First-principles data

Compound & Symmetry & Case & experiment & Method & Atomic volume [Å3/atom] \\
\hline
Ti₄Co₇Ge₆ & Im3̄m, cubic & - & - & GGA-PBEsol & 12.7 \\
GeSi₂O₆ & C222, orthorhombic & at p = 6 GPa & - & PET-OMat-S (machine-learned potential) & 14.2 \\
TmNiP & P6₃/mmc, hexagonal & - & - & GGA-PBE & 16.4 \\
SnGeSb₄Se₈ & Cm, monoclinic & - & - & r²SCAN & 29.4 \\
NiIn₄ & Ccce, orthorhombic & -1% (001) biaxial strain & - & SevenNet-l3i5 (machine-learned potential) & 22.8 \\
WSi₂ & P6/mmm, hexagonal & - & WSi2 (I4/mmm): volume 13.48 Å³/atom (diffraction) & PET-OMAD-S (machine-learned potential) & 13.7 \\
CuSO4 & F-43m & - & CuSO4 (Pnma): volume 11.30 Å³/atom (diffraction) & PBE+D3(BJ) & 20.2 \\
NiAs-type VS & P63/mmc & - & volume 14.21 Å³/atom (diffraction) & MACE-MPA-0 (machine-learned potential) & 13.2 \\
Ga2SeS & P-3m1 & - & - & RPBE+D3 & 24.0 \\
ordered Cd₀.₅Zn₀.₅S & R3m, rhombohedral & -1% (0001) biaxial strain & - & GGA-PBE & 22.6 \\
Ba₂BeO₃ & Cmce, orthorhombic & - & - & MACE-MPA-0 (machine-learned potential) & 16.2 \\
CuBr₂ & P3̄m1, trigonal & - & CuBr2 (C2/m): volume 25.58 Å³/atom (293 K, diffraction) & rev-vdW-DF2 & 23.2 \\
Rb₂Au₂Ti₂PN₃ & Fmm2, orthorhombic & - & - & PW91 & 24.6 \\
TiRu₂Al & P4/mmm, tetragonal & - & - & SevenNet-0 (machine-learned potential) & 14.2 \\
InAlO₃ & I4/mcm, tetragonal & - & - & GGA-PBE & 10.3 \\
double perovskite Ba2ScNbO6 & Fm-3m & - & - & GGA-PBE & 14.3 \\
Cd₃SSeTe & P3m1, trigonal & -1.5% (0001) biaxial strain & - & r²SCAN & 29.2 \\
Ba2TiSnO6 & P4/mmm & +3% uniaxial strain along [001] & - & PET-MAD-S 1.6 (machine-learned potential) & 13.6 \\
MnFePtNi & Pmm2, orthorhombic & -1% (001) biaxial strain & - & GGA-PBE & 13.1 \\
HfVSe4 & P-3m1 & +2% biaxial strain in the (0001) plane & - & PBE+D3(BJ) & 22.1 \\
Cu₆Sn₅ & C2/c, monoclinic & +1% (001) biaxial strain & unstrained Cu6Sn5 (C2/c): volume 17.78 Å³/atom (diffraction) & PET-MAD-S 1.6 (machine-learned potential) & 17.9 \\
ordered Sn₀.₂₅Si₀.₂₅Ge₀.₅ & P4̄m2, tetragonal & - & - & GGA-PBEsol & 24.6 \\
Sn₄S₅Se₂Te & Cm, monoclinic & +2.25% (001) biaxial strain & - & LDA & 25.6 \\
Fe₂CoNi & P4/mmm, tetragonal & -0.5% (001) biaxial strain & - & MEAM (force field) & 11.5 \\